## Ti2CN (No. 141), vacancy-assisted diffusion of substitutional Cu on Ti sites, an ordered alloy
DFT-r2SCAN results
Bader charge of Cu (at the transition state): 0.56 e
magnetic moment of Cu (at the transition state): 0.0 μB
relaxation volume (at the transition state): 5.2 Å³
shortest Cu-C distance (at the transition state): 1.91 Å
shortest Cu-N distance (at the transition state): 2.11 Å

## amorphous indium gallium zinc oxide with an atomic ratio of In:Ga:Zn = 10:1:1, H atom (neighbours In at 1.85 Å (which has 4 O), Zn at 1.87 Å (4 O), In at 2.34 Å (3 O); nearest O at 2.42 and 2.47 Å) at an O vacancy holding one H (charge -1; as H on metal; the missing O was bonded to 3 In and 1 Zn; nearest metals In at 1.7 Å, In at 2.0 Å, In at 2.3 Å, In at 3.5 Å and In at 3.9 Å)
LAK on r2SCAN geometries results
remark: such values missed their lab check, which had only other elements; a learned potential made the glass; it may ionize in a larger cell; metals trap two of the electrons, and in HSE06 such forms are almost never as stable as charge +1
quadrupole coupling C_Q of ²H: -0.038 MHz
field-gradient asymmetry η: 0.88

## a-Al2O3 (7.2 OH nm⁻²) with adsorbed Mo(C6H6) formed from Mo(C6H6)2 by release of C6H6, reaction Mo(C6H6)* + H2 → Mo(H2)* + C6H6 (with the co-reactant's H-H bond parted), 1.11 nm² cell, gas at 10 Pa
transition-state theory on r2SCAN+rVV10 results
remark: not checked against measurements; a higher saddle may lie on the way; a lower path may exist; a spin crossing wasn't calculated; an upper limit; one patch of a glass that a learned potential made; the precursor's own reaction is doubtful; the products lie above the transition state; the slab has a lower form
Arrhenius activation energy of the reaction from the adsorbed state (250 °C): 0.63 eV
log10 of the prefactor of the reaction from the adsorbed state in s⁻¹ (250 °C): 13.4
log10 of the rate constant of the reaction from the adsorbed state in s⁻¹ (250 °C): 7.4
log10 of the reaction probability per collision (250 °C): -7.0

## gas-phase dissociative electron attachment e⁻ + NbEtF4 → NbEtF3⁻ + F
B2GP-PLYP-D3(BJ)//ωB97X-D3(BJ) results
remark: not checked against measurements; a ground state's spin is unsure
thermochemical threshold energy at 0 K: 4.43 eV

## I-adsorbed Cu(100) (θ = 11.8 I/nm², initially adsorbate-free surface), 1.01 nm² cell
rev-vdW-DF2//r2SCAN+rVV10 results
remark: a rebuilt layer, which a real surface needn't reach; r2SCAN+rVV10 missed its lab check on level shifts
work function: 5.80 eV
change in work function from the unmodified surface: 1.04 eV

## clean GaP(110), reaction Te (adatom) + P (top layer) → Te (top layer) + P (adatom) (an adatom's exchange into the top layer), 1.25 nm² cell
r2SCAN+rVV10 results
remark: not checked against measurements; a lower path may exist
activation barrier: 1.95 eV
reverse barrier: 1.14 eV

## Pca2₁ ZrO2 with 3.12% Mn on cation sites, compensated by vacancies on 1.56% of O sites, stress-free, one quasi-random Zr31MnO63 cell
DFT-r2SCAN results
remark: not checked against measurements
mean optical permittivity: 5.01

## bare silicon (001) surface with a 2×1 reconstruction, band of the Si-Si stretch of SiH3 bonded to Si (one mode per cell) at the reacting site after the step Si2H6(g) → Si2H5* + H* (at neighbouring atoms of two dimers in one row (bare Si and bare Ge)), 2.4 nm² cell
r2SCAN+rVV10 results
remark: not checked against measurements; this method's intensities are noisy on Si and Ge, and weak ones by twofold or more; the product may have lower forms
infrared intensity (per cell, field normal to the surface): 0.5 km/mol

## wurtzite ZnO, migration of the Li interstitial, path: the lowest for long-range travel along one line, charge +1
DFT-PBEsol results
remark: a rival form or path lies close; not checked against measurements
migration volume (positive if pressure raises the barrier): 1.2 Å³
slope of the migration barrier with tensile biaxial strain in the (001) plane: -49 meV/%
slope of the migration barrier with tensile strain under uniaxial stress along [100]: -13 meV/%

## glassy Ga2O3, Ga atom (bonded to 4 O; 3.58 Å from the defect) at interstitial H (charge +1; as a hydroxyl; nearest metals Ga at 2.4 Å, Ga at 2.5 Å, Ga at 2.6 Å, Ga at 2.7 Å and Ga at 3.2 Å)
DFT-r2SCAN results
remark: such values missed their lab check; a learned potential made the glass; the sign means little, as η is near 1
quadrupole coupling C_Q of ⁷¹Ga: -16.9 MHz
field-gradient asymmetry η: 0.98

## monoclinic ZrO2 (P21/c), Cl on O's site next to interstitial H, charge +2, at a 3-fold site of O, C1 symmetry, atom: the defect's H, with 1 O and 1 Zr as neighbours
DFT-r2SCAN results
bond angle O-H-Zr: 66 degrees
distance H···O (to the nearest acceptor that the O-H faces): 1.96 Å
distance O···O (to the nearest acceptor that the O-H faces): 2.6 Å
angle O-H···O (to the nearest acceptor that the O-H faces): 121 degrees

## low-density amorphous InGaZnO4 (5.53 g/cm³), In atom (bonded to 5 O; 3.27 Å from the defect) at an O vacancy (charge +2; the missing O was bonded to 2 In and 1 Ga; nearest metals In at 2.4 Å, In at 2.5 Å, Ga at 2.9 Å, Ga at 3.0 Å and Zn at 3.1 Å)
HSE06 on r2SCAN geometries results
remark: such values missed their lab check, which had only other elements; a learned potential made the glass
quadrupole coupling C_Q of ¹¹⁵In: -80 MHz

## amorphous indium gallium zinc oxide with an atomic ratio of In:Ga:Zn = 3:1:2, O atom (bonded to 2 In, 1 Ga and 1 Zn; 2.66 Å from the defect) at interstitial H (charge +1; as a hydroxyl; nearest metals Ga at 2.4 Å, In at 2.6 Å, In at 2.6 Å, Zn at 2.7 Å and In at 2.8 Å)
HSE06 on r2SCAN geometries results
remark: such values missed their lab check; a learned potential made the glass
quadrupole coupling C_Q of ¹⁷O: -2.42 MHz

## CoP (No. 62)
rev-vdW-DF2 results
volume: 11.4 Å³/atom
lab value: volume = 11.66 Å³/atom (diffraction)

## polar Pca2_1 Hf0.5Zr0.5O2(001) slab between the (110) faces of two molybdenum electrodes shorted together, 8 cation planes thick, ordered alloy, bcc Mo strained to fit the film, abrupt single-domain model, polarization counted from cubic fluorite, with 1/2 O added for each outermost cation at its top interface
r2SCAN+rVV10 results
remark: not checked against measurements; such voltages were far off in lab checks, mostly with the wrong sign
built-in voltage (top electron barrier minus bottom, at zero displacement field): -0.04 V

## native copper oxide modeled as Cu2O(100) with 5.6 bridging OH nm⁻², H2 adsorbed on a full inhibitor layer of acetic acid (bound by AcOH + OH* → C2H3O2* + H2O; 5.6 per nm²), 1.43 nm² cell
r2SCAN+rVV10 results
remark: the reference surface relaxed to a lower form
change in the cell's dipole moment on adsorption (positive if its positive end points outward): -0.02 e Å
zero-point correction to the adsorption energy: 0.06 eV
harmonic entropy of adsorption (250 °C, 1 bar): -75 J/(mol K)

## amorphous In-Ga-Zn oxide (In:Ga:Zn = 1:3:2), mean spectrum of 8 random O atoms, defect-free, quenched sample 4, 1 eV broadening, energy scale calibrated to ZnO's measured peak
LAK with a full core hole on r2SCAN geometries results
remark: not checked against measurements; a learned potential made the glass
peak cross-section of the O K-edge absorption (the only peak): 0.93 Mb

## gaseous 1,4-di-tert-butyl-1,4-diazabutadiene (tBu-dad), N atom (bonded to 2 C; one of 2 alike), isolated molecule
HSE06 ΔSCF on r2SCAN+rVV10 geometries results
core-level N 1s binding energy (from the vacuum level, calibrated to one measured line): 403.95 eV
core-level N 1s binding-energy shift (relative to N bonded to 3 H in gaseous NH3): -1.57 eV

## H2SO4-assisted hydrolysis of the Si–O bond in Si(CH3)3-OSiH3 (a low-k organosilicate cluster model) in aqueous solution, 3 further explicit waters, etchant at 1 mol/L, its parts already together, associative path
ωB97M-V/SMD//B3LYP-D4 results
remark: this method missed its lab check
electronic energy of the reactant complex relative to the separated reactants: -29.9 kJ/mol
electronic energy of the first transition state relative to the separated reactants (Si-O forms and H transfer): 31.7 kJ/mol
electronic energy of the intermediate relative to the separated reactants (adduct): 22.4 kJ/mol
electronic energy of the second transition state relative to the separated reactants (Si-O breaks and H transfer): 24.8 kJ/mol
electronic energy of the product complex relative to the separated reactants: -20.4 kJ/mol

## CHCHCHCO* fragmentation step giving CHCHCH* + CO* on an Rh(211) slab
harmonic transition-state theory on optB88-vdW//rev-vdW-DF2 results
remark: the same calculation in rev-vdW-DF2 missed its lab check on barriers
log10 of the forward rate constant in s⁻¹ (200 °C): 8.4
log10 of the forward rate constant in s⁻¹ (300 °C): 9.4
log10 of the forward rate constant in s⁻¹ (400 °C): 10.1
log10 of the backward rate constant in s⁻¹ (300 °C, per site at unit coverages): 0.8

## reaction Ti(N(CH3)2)3(Cp)* → Ti(N(CH3)2)2(Cp)* + N(CH3)2* on Si-terminated C54-TiSi2(111)
optB88-vdW//rev-vdW-DF2 results
remark: this method puts whole depositions too far uphill
reaction energy (each species adsorbed separately): -0.89 eV

## gaseous WO2(NH2)⁻, anion of: amidodioxotungsten
ωB97M-V//ωB97X-D3(BJ) results
ground-state spin multiplicity: 1

## Gd-doped wurtzite AlN with Gd on 8.33% of cation sites, (0001) film at -3% biaxial strain, one quasi-random Al44Gd4N48 cell, uniform polarization reversal through the layered hexagonal structure
DFT-PBEsol results
remark: not checked against measurements
switching barrier: 616.9 meV per formula unit
energy of the reversed state relative to the start, with the dopants left in place: 0.7 meV per formula unit

## gaseous Al(iPr)Cl, name: chloro(isopropyl)aluminium
ωB97M-V//ωB97X-D3(BJ) results
adiabatic ionization energy: 6.66 eV

## reaction Rh(CH3CH(CH2)CH3)F* → Rh(CH3CH(CH2)CH3)* + F* on Al/Rh-terminated RhAl(110)
harmonic transition-state theory on optB88-vdW//rev-vdW-DF2 results
remark: the same calculation in rev-vdW-DF2 missed its lab check on barriers
log10 of the forward rate constant in s⁻¹ (200 °C): 10.2
log10 of the forward rate constant in s⁻¹ (300 °C): 10.7
log10 of the forward rate constant in s⁻¹ (400 °C): 11.0
log10 of the backward rate constant in s⁻¹ (300 °C, per site at unit coverages): 6.8

## elementary step CH2C* → CH2* + C* on Al3Sc(111) with mixed Al/Sc termination
RPBE//rev-vdW-DF2 results
activation barrier from the adsorbed reactant: 1.95 eV

## SiOCH model surface of methylated a-SiO2 (2.8 Si-CH3/nm², 1.4 OH/nm²), reaction iPrOH → OiPr* + H* (by O-H scission, opening one of the surface's Si-O bonds; iPrOH = isopropanol), 1.45 nm² cell
HSE06-D3(BJ)//r2SCAN+rVV10 results
remark: not checked against measurements; one patch of a glass that a learned potential made; the slab may have a lower form
reaction energy (from the separated reactants to the adsorbed products): -0.14 eV

## isolated system of one neutral argon atom and one neutral copper atom, lowest electronic state found, classical scattering by the repulsive part of the potential, by centre-of-mass energy
scalar-relativistic ωB97M-V results
remark: not checked against measurements
momentum-transfer cross section (at 100 eV): 3.16 Å²
momentum-transfer cross section (at 300 eV): 1.86 Å²
momentum-transfer cross section (at 1000 eV): 0.988 Å²
momentum-transfer cross section (at 3000 eV): 0.476 Å²

## B2 PdIn, averaged over orientations, single crystal with fully diffuse surfaces
PBEsol + a Boltzmann size-effect model results
remark: not checked against measurements; its bulk resistivity comes from a calculation that missed its lab check
square-wire resistivity at 295 K (5 nm wide): 29.5 μΩ cm
square-wire resistivity at 295 K (10 nm wide): 20.6 μΩ cm
square-wire resistivity at 295 K (20 nm wide): 16.2 μΩ cm
square-wire resistivity at 295 K (50 nm wide): 13.6 μΩ cm

## gaseous In(acac)3, name: tris(acetylacetonato)indium
B2GP-PLYP-D3(BJ)//ωB97X-D3(BJ) results
remark: not checked against measurements
vertical ionization energy: 8.30 eV
adiabatic ionization energy: 7.61 eV
adiabatic electron affinity: 0.09 eV
anion vertical detachment energy: 0.57 eV

## a single Ir adatom at an A step (with a square microfacet), with W in every second site of its edge, of Ir(111)
transition-state theory on RPBE with r2SCAN+rVV10's prefactor results
remark: the same calculation in r2SCAN+rVV10 missed its lab check on barriers; the added element's arrangement is assumed
rate per path of hopping along the step's foot (25 °C): 4.1e-13 s⁻¹
rate per path of hopping along the step's foot (100 °C): 4.4e-08 s⁻¹
rate per path of hopping along the step's foot (250 °C): 0.024 s⁻¹
rate per path of hopping along the step's foot (400 °C): 35 s⁻¹

## MgZn2-type Na2Ba, r2SCAN structure
LAK results
remark: a lower, magnetic state may exist
mean Fermi velocity: 4.00 ×10⁵ m/s